DFT results

According to evGW0@r2SCAN, CH3SiNO (No. 62) has a calculated band gap of 9.2 eV.
At the rVV10 level, C6H6N2O4S (No. 9) (at 1.5 gigapascals) (remark: doubtful) shows a hole mass (harmonic mean over directions) of 2.575 m_e.
At the HSE06+D3 level, C12H10Cl2ZnN2O4 (No. 2) shows a calculated smallest direct gap of 3.998 eV.
According to HSE06+D3, C2H6Zn (No. 14) (at 2 gigapascals) has a lattice constant a of 3.724 Å, a lattice constant b of 6.599 Å, a lattice constant c of 7.067 Å, a density of 2.082 g/cm³, a mean distance to the nearest neighbour of 1.185 Å and a shortest distance from Zn to its first shell of neighbours of 1.932 Å. Experimentally, C2H6Zn (P21/c) has a = 7.457 Å (single crystal, 150 K, single-crystal X-ray diffraction, on the paper's own axes).
At the HSE06 level, SnInAu2 (No. 123) (remark: doubtful) shows a mean Fermi velocity of 11.01 10⁵ m/s.
At the SevenNet-0 (machine-learned potential) level, PtRh2Cd6 (No. 164) shows an energy of formation of -0.1 eV per atom.
According to EV93, C8H6N2O2Se4 (P-1) (on the lattice of C8H6N2O2S4) (remark: doubtful) has a mean electron mass of 0.55 electron masses.
According to SevenNet-0 (machine-learned potential), Ge4STe3 (R3m) has a shear modulus (Hill average) of 11.26 GPa, a Young's modulus (Hill average) of 28.82 GPa, an elastic constant C11 of 64.45 GPa, an elastic constant C12 of 21.93 GPa, an elastic constant C13 of 17.83 GPa and an elastic constant C33 of 15.10 GPa.
According to PBEsol, B6N3As2Sb (No. 8) has an energy of formation of 0.1 eV per atom.
According to r2SCAN+D3(BJ), InSH (No. 6) (+1% [001] uniaxial strain) has an energy relative to the unstrained cell of 0.338 meV/atom and a uniaxial stress, positive in tension of 0.558 GPa.
According to TPSS, CuPd2Ge (No. 225) (lattice parameters set to Pd2CuSn values) has a calculated band gap of 0.0 eV.
According to LDA, Mn6CN2 (No. 162) (remark: doubtful: it relaxed to a cell whose proportions differ from the given one's by over 8%) has a lowest optical phonon at the zone centre (negative if imaginary) of 139.3 cm⁻¹.
According to HSE06, cadmium cyanamide (No. 166) (ε_biax = -1.6% in the (0001) plane) has a strain normal to the (0001) plane of 0.954 %.
At the r2SCAN level, ordered Zr0.5Ti1.5Pt2InSb (No. 5) (lattice parameters set to ZrTi3Ni4In2Sb2 values) shows a calculated band gap of 1.1 eV.
At the DSH level, AlLiTl2H6 (No. 225) shows a calculated smallest direct gap of 2.748 eV and a median energy of the optical transitions of 6.020 eV.
According to PET-OMat-S (machine-learned potential), Ta5Cr3 (P4/mmm) has a shear modulus (Hill average) of 58.02 GPa, a Young's modulus (Hill average) of 159.1 GPa, an elastic constant C11 of 328.6 GPa, an elastic constant C12 of 147.5 GPa, an elastic constant C13 of 145.5 GPa and an elastic constant C33 of 324.0 GPa.
According to HSE06+D3, WSSe (No. 156) (ε_biax = +0.75% in the (0001) plane) has a mean electron mass of 0.36 electron masses.
According to HSE06, BiIn3Au2Ag10 (No. 47) has a calculated band gap of 0.0 eV.
According to PBEsol, orthorhombic perovskite BTO has a volume of 13 Å³ per atom. In experiments on it, the volume is 12.85 Å³/atom (diffraction).
At the HSE06 level, In4Al3P4As3 (R3m) shows a calculated smallest direct gap of 1.569 eV.
At the r2SCAN level, PtNiCu2Al6 (P3m1) (+1% biaxial strain in the (0001) plane, other dimensions held) shows a mean distance to the nearest neighbour of 2.442 Å, a shortest distance from Pt to its first shell of neighbours of 2.502 Å and a longest distance from Pt to its first shell of neighbours of 2.867 Å.
At the LDA level, Cr3MnTe4 (No. 111) shows a volume of 23 Å³ per atom.
At the HSE06 level, Pt2B (No. 194) shows a density of states within about 0.2 eV of the Fermi level of 0.482 states/eV per atom.
According to r2SCAN, SnCrRbSe4 (No. 1) (P1 configuration, 56% heteroatomic pairs) has a calculated band gap of 0.7 eV.